Calculations on Hf<sub>2</sub>V<sub>2</sub>N<sub>3</sub> (space group Imm2, orthorhombic) with OFR2 yield a density of states within about 0.2 eV of the Fermi energy of 0.562 states/eV per atom.
With r²SCAN, we obtain for CaScZn<sub>4</sub> (space group F-43m, cubic) a density of 5.367 g/cm³, a mean nearest-neighbour distance of 2.806 Å, a unit-cell parameter a of 7.541 Å and a mean Sc-site bond distance (CN = 16) of 3.160 Å.
Calculations on AgCuHgPbSe4 (space group I-4) with r²SCAN (remark: without LO-TO splitting) yield a highest optical phonon frequency at Γ of 190 cm-1.
Calculations on TiNiCuZn (space group F-43m, cubic) with r2SCAN+rVV10 yield a volume per atom of 12.5 A^3/atom.
With GW (G₀W₀@r2SCAN), we obtain for ordered Mg<sub>0.25</sub>Zn<sub>0.75</sub>S (space group P3m1, trigonal) a calculated E<sub>gap</sub> of 3.82 eV. When Mg0.25Zn0.75S (alloy, P63mc) is measured, the band gap is 3.95 eV (film, 300 K, optical transmission).
Calculations on MnIr<sub>2</sub> (space group Cmmm, orthorhombic) (+3.6% uniaxial strain along [010]) with SevenNet-l3i5 (machine-learned potential) (remark: without LO-TO splitting) yield a highest optical phonon frequency at Γ of 262 cm-1.
Calculations on Pb2Ge7Si3 (space group P3m1) with r²SCAN yield a lowest zone-centre optic mode frequency (negative when imaginary) of 27.64 cm-1.
With GGA-PBEsol, we obtain for omega-phase titanium (+2.4% uniaxial strain along [1-100]) a Fermi velocity averaged over the Fermi surface of 2.127 10⁵ m/s, a strain energy E<sub>s</sub> of 4.609 meV atom⁻¹ and a stress along the uniaxial loading direction (positive for tension) of 3.755 GPa.
Calculations on RbNaZnS<sub>2</sub> (space group C2/c, monoclinic) with DD-RSH-CAM yield a calculated E<sub>gap</sub> of 4.53 eV.
With GGA-PBEsol, we obtain for NiHgF<sub>6</sub> (space group R-3, rhombohedral) (remark: without LO-TO splitting) a highest optical phonon frequency at Γ of 601 cm-1.
Calculations on monoclinic LiAlSe₂O₈ (space group C2/m) with r2SCAN+D3(BJ) (remark: doubtful: it includes the strain energy of another functional's geometry) yield a ΔH<sub>f</sub> of -1.48 eV atom⁻¹.
Calculations on LaBiIn<sub>2</sub>O<sub>6</sub> (space group Imm2, orthorhombic) with SCAN yield an electron effective mass m* of 0.85 m_e.
With TM, we obtain for Cu<sub>3</sub>SbS<sub>4</sub> (space group P-43m, cubic) a ΔH<sub>f</sub> of -0.19 eV atom⁻¹. In the lab, Cu3SbS4 (I-42m) shows a formation enthalpy of -248 kJ/mol (powder, 298 K, EMF).
With MACE-MPA-0 (machine-learned potential), we obtain for Mn<sub>3</sub>Sn (space group Fm-3m, cubic) (remark: not the ground state; without LO-TO splitting) a highest optical phonon frequency at Γ of 203 cm-1.
Calculations on BeOsPb (space group I4mm) with GGA-PBEsol yield a volume per atom of 15.7 A^3/atom.
With PET-MAD-S 1.6 (machine-learned potential), we obtain for AlBP<sub>2</sub> (space group P-4m2, tetragonal) (at 8 GPa) (remark: without LO-TO splitting) a highest optical phonon frequency at Γ of 727 cm-1.
With MS2, we obtain for Zr<sub>2</sub>MoPd (space group Fm-3m, cubic) (remark: doubtful) a Fermi velocity averaged over the Fermi surface of 4.335 10⁵ m/s.
Calculations on antiperovskite Li<sub>3</sub>SeF with GGA-PBEsol yield a ΔH<sub>f</sub> of -1.91 eV atom⁻¹.
Calculations on ordered Ba<sub>0.25</sub>Sr<sub>0.75</sub>O (space group Pm-3m, cubic) (+2% biaxial strain in the (001) plane, other dimensions held) with rigid-ion Morse (force field) yield a strain energy E<sub>s</sub> of 7.507 meV atom⁻¹ and an average in-plane stress (tensile positive) of 3.132 GPa.
With GGA-PBEsol, we obtain for Cu<sub>2</sub>ZnPbSe<sub>4</sub> (space group I-42m, tetragonal) a volume per atom of 23.4 A^3/atom.
With GGA-PBEsol, we obtain for YbPdCu<sub>4</sub> (space group F-43m, cubic) (remark: doubtful: two programs disagree under PBEsol) a ΔH<sub>f</sub> of -0.28 eV atom⁻¹.
Calculations on InGa<sub>2</sub>AlAs<sub>4</sub> (space group Amm2, orthorhombic) (-3% uniaxial strain along [100], other dimensions held) with PET-OMat-S (machine-learned potential) yield a lowest zone-centre optic mode frequency (negative when imaginary) of 30.99 cm-1.
Calculations on γ′-TiCo<sub>3</sub> with GGA-PBEsol (remark: doubtful: the run may have ended in a false, metastable or unconverged electronic or spin state) yield a lowest zone-centre optic mode frequency (negative when imaginary) of 191.6 cm-1.
With PET-OMAD-S (machine-learned potential), we obtain for GaAl2N3 (space group Immm) (remark: without LO-TO splitting) a highest optical phonon frequency at Γ of 640 cm-1.